{"formula": "CoCl3", "sg": "P-31m", "xc": "G0W0+BSE", "remark": "doubtful: differences from other cells or methods may come from unequal k-meshes, smearings or other settings", "E_opt (first bright exciton) [eV]": 3.985, "optical absorption threshold at 10 per micron [eV]": 3.979}
{"formula": "Hf3Fe4In", "sg": "R-3m", "xc": "PBEsol", "atomic volume [Å^3/atom]": 15}
{"formula": "CdPb2S2Se", "sg": "Imm2", "xc": "r²SCAN", "hole effective mass (harmonic mean over directions) [mₑ]": 0.260}
{"formula": "Cu3AsS4", "sg": "P-43m", "case": "+2% uniaxial strain along [001]", "xc": "AM05", "calculated band gap [eV]": 0.0, "experiment": "unstrained Cu3AsS4 (Pmn21): band gap 1.24 eV"}
{"formula": "spinel Al2CdO4", "case": "at 4 GPa", "xc": "LDA", "average electron effective mass [mₑ]": 0.32}
{"formula": "Nb2O5", "sg": "P-1", "case": "at 12 GPa", "xc": "GW (G₀W₀@HSE06)", "calculated lowest direct band-gap energy E_dir [eV]": 3.853, "experiment": "Nb2O5 (orthorhombic, Pbam) at ambient pressure: band gap 3.5 eV"}
{"formula": "VNi", "sg": "Pm-3m", "xc": "HSE06", "remark": "doubtful: it includes the strain energy of another functional's geometry", "heat of formation [eV/atom]": -0.2}
{"formula": "Al2TiO5", "sg": "Pnnm", "case": "+3% biaxial strain in the (010) plane, other dimensions held", "xc": "PBEsol", "remark": "doubtful: two programs disagree under PBEsol", "elastic strain energy [meV/atom]": 20.82}